Within DFT (PBEsol), LiH (lithium hydride) (Fm$\bar{3}$m, No. 225) (under biaxial strain of -2% in the (001) plane) is found to have a lowest optical phonon frequency at Γ (imaginary shown as negative) of 574.0 cm-1, a mean clamped-ion dielectric constant of 4.795, a mean long-wavelength refractive index of 2.190 and an optical birefringence (extraordinary minus ordinary) of 0.055. In experiments on unstrained LiH (Fm-3m), the electronic permittivity is 3.61 and the refractive index is 1.9 (prism indices at 436-589 nm extrapolated to infinite wavelength).

Within PET-MAD-S 1.6 (machine-learned potential), a sheet of InGaS2 (-1% biaxial strain in its plane) is found to have a lowest optical phonon frequency at Γ (imaginary shown as negative) of 53.92 cm-1.

Within RPBE, RhCoAl2 (P4/mmm) (-0.75% uniaxial strain along [100]) is found to have a lowest optical phonon frequency at Γ (imaginary shown as negative) of 162.8 cm-1.

ordered ZrSi$_{0.5}$Ge$_{0.5}$ (Pmmm, No. 47) was studied in DFT (PBEsol), where its lowest optical phonon frequency at Γ (imaginary shown as negative) equals 89.56 cm-1.

Within rVV10, ordered SnS$_{0.5}$Se$_{0.5}$ (Pmn2$_{1}$, No. 31) is found to have a lowest optical phonon frequency at Γ (imaginary shown as negative) of 31.18 cm-1.

Within DFT (PBEsol), ScLiSTe (Pmm2, No. 25) is found to have a lowest optical phonon frequency at Γ (imaginary shown as negative) of 76.08 cm-1.

Ga$_{2}$AlSb$_{3}$ (I$\bar{4}$m2, No. 119) was studied in DFT (LDA), where its lowest optical phonon frequency at Γ (imaginary shown as negative) equals 53.58 cm-1.

Within DFT (PBEsol), CuPt-ordered In$_{0.5}$Ga$_{0.5}$Sb (+1.5% biaxial (0001) strain at constant perpendicular cell length) is found to have a lowest optical phonon frequency at Γ (imaginary shown as negative) of 37.11 cm-1.

Within PET-MAD-S 1.6+D3(BJ) (machine-learned potential), Al$_{2}$ScInN$_{4}$ (R3m, No. 160) is found to have a lowest optical phonon frequency at Γ (imaginary shown as negative) of 135.3 cm-1.

GaAl2B3N6 (P3m1) was studied in DFT (r2SCAN), where its lowest optical phonon frequency at Γ (imaginary shown as negative) equals 110.2 cm-1, its mean clamped-ion dielectric constant equals 4.753, its mean long-wavelength refractive index equals 2.180 and its optical birefringence (extraordinary minus ordinary) equals 0.002.

TiSiO$_{4}$ (titanium orthosilicate) (F$\bar{4}$3m, No. 216) (shear strain of +1.2% between the [110] and [001] directions) was studied in rigid-ion Morse (force field), where its lowest optical phonon frequency at Γ (imaginary shown as negative) equals 71.60 cm-1.

Within CHGNet 0.3.0 (machine-learned potential), BaPd$_{2}$P$_{2}$ (P4/mmm, No. 123) (P = 0.5 GPa) is found to have a lowest optical phonon frequency at Γ (imaginary shown as negative) of -86.35 cm-1.

Within PET-MAD-S 1.6 (machine-learned potential), rock-salt zirconium mononitride (Fm$\bar{3}$m, No. 225) (under biaxial strain of +1.5% in the (001) plane) is found to have a lowest optical phonon frequency at Γ (imaginary shown as negative) of 436.1 cm-1.

Within rev-vdW-DF2, SiGeC2 (P-6m2) (-2.25% biaxial strain in the (10-10) plane, other dimensions held) is found to have a lowest optical phonon frequency at Γ (imaginary shown as negative) of 44.92 cm-1.

Within DFT (PBE), MgSiAs$_{2}$ (magnesium silicon arsenide) (R$\bar{3}$m, No. 166) (under biaxial strain of +1% in the (0001) plane) is found to have a lowest optical phonon frequency at Γ (imaginary shown as negative) of 116.2 cm-1.

Na$_{2}$H$_{2}$SbCl (Pm, No. 6) was studied in PET-OMat-S (machine-learned potential), where its lowest optical phonon frequency at Γ (imaginary shown as negative) equals -1352 cm-1.

Within MACE-MPA-0+D3(BJ) (machine-learned potential), Mo$_{2}$SSe$_{2}$Te (P3m1, No. 156) is found to have a lowest optical phonon frequency at Γ (imaginary shown as negative) of 17.93 cm-1.

Ni$_{2}$AuSn (P4/mmm, No. 123) was studied in PET-OMat-S (machine-learned potential), where its lowest optical phonon frequency at Γ (imaginary shown as negative) equals 64.15 cm-1.

Within MACE-MPA-0 (machine-learned potential), La$_{2}$TiVO$_{6}$ (P4/mmm, No. 123) is found to have a lowest optical phonon frequency at Γ (imaginary shown as negative) of -74.93 cm-1.

Ti$_{2}$CO$_{2}$ (I$\bar{4}$m2, No. 119) (P = 4 GPa) was studied in DFT (PBE), where its lowest optical phonon frequency at Γ (imaginary shown as negative) equals 164.0 cm-1.

Within MACE-MPA-0 (machine-learned potential), Ga4P2AsSb (Cm) is found to have a lowest optical phonon frequency at Γ (imaginary shown as negative) of 59.78 cm-1.

Within MACE-MPA-0 (machine-learned potential), ordered Hg$_{0.5}$Zn$_{0.5}$Te (P$\bar{4}$m2, No. 115) is found to have a lowest optical phonon frequency at Γ (imaginary shown as negative) of 32.32 cm-1.

Within MACE-MPA-0 (machine-learned potential), O3-NaTiO$_{2}$ is found to have a lowest optical phonon frequency at Γ (imaginary shown as negative) of 172.7 cm-1.

Within DFT (PBEsol), TiRuIrAl (P4mm, No. 99) (+2% [110] uniaxial strain) is found to have a lowest optical phonon frequency at Γ (imaginary shown as negative) of 136.7 cm-1.

Ni$_{3}$SSe$_{2}$ (Cmcm, No. 63) was studied in DFT (PBE), where its lowest optical phonon frequency at Γ (imaginary shown as negative) equals -93.19 cm-1.

Sc2AlGa3N6 (Cm) was studied in DFT (PBE), where its lowest optical phonon frequency at Γ (imaginary shown as negative) equals -88.18 cm-1.

Within DFT (PBEsol), Au2HgSiTe4 (I-42m) is found to have a lowest optical phonon frequency at Γ (imaginary shown as negative) of 17.39 cm-1.

RuCu$_{3}$ (Cmmm, No. 65) was studied in PET-OMat-S (machine-learned potential), where its lowest optical phonon frequency at Γ (imaginary shown as negative) equals 80.71 cm-1.

WMoS2Se2 (P-6m2) (+0.5% biaxial strain in the (0001) plane) was studied in r²SCAN+D3(BJ), where its lowest optical phonon frequency at Γ (imaginary shown as negative) equals 28.04 cm-1.

Cr$_{6}$FeNi (Pm$\bar{3}$, No. 200) was studied in SevenNet-l3i5 (machine-learned potential), where its lowest optical phonon frequency at Γ (imaginary shown as negative) equals 122.4 cm-1.

ordered Ba$_{0.5}$Sr$_{0.5}$F$_{2}$ (R$\bar{3}$m, No. 166) was studied in PET-MAD-S 1.6 (machine-learned potential), where its lowest optical phonon frequency at Γ (imaginary shown as negative) equals 81.22 cm-1.

Within SevenNet-0 (machine-learned potential), PtPb3Se2Te2 (Pm) is found to have a lowest optical phonon frequency at Γ (imaginary shown as negative) of 21.29 cm-1.